First-principles data

Formula & Space group & Case & Theory & Remark & Result & experimental value \\
\hline
cubic Sn & No. 206 & - & LAK & - & volume 35 Å³/atom & Sn (I41/amd): volume = 27.06 Å³/atom (298 K, diffraction) \\
Cu2NiS3 & P-6m2 & on the lattice of Cu2NiSe3 & PBE & - & net magnetic moment 0.2 μB/atom & - \\
ZrCoBi & F-43m & -0.75% uniaxial strain along [110] & GW (G0W0 from PBE) & - & calculated band gap 1.2 eV & - \\
monoclinic Pt$_{3}$Si$_{4}$Ti & No. 6 & - & PET-MAD-S 1.6 (machine-learned potential) & - & formation energy -0.6 eV/atom & - \\
monoclinic CN$_{3}$Ti$_{4}$ & No. 12 & +2% (010) biaxial strain & MACE-MPA-0 (machine-learned potential) & - & volume 10 Å³/atom & - \\
hcp Zn & - & - & PBEsol & - & volume 14 Å³/atom & volume = 15.21 Å³/atom (diffraction) \\
AlBi2FeO6 & C2/m & - & r2SCAN & - & density of states within about 0.2 eV of the Fermi level 0.252 states/eV per atom; spin polarisation near the Fermi level -52.15 %; largest spin moment on one atom 2.364 μB & - \\
rocksalt CHf & - & +2% (001) biaxial strain & r2SCAN & without LO-TO splitting & highest zone-center phonon frequency 448 cm-1 & - \\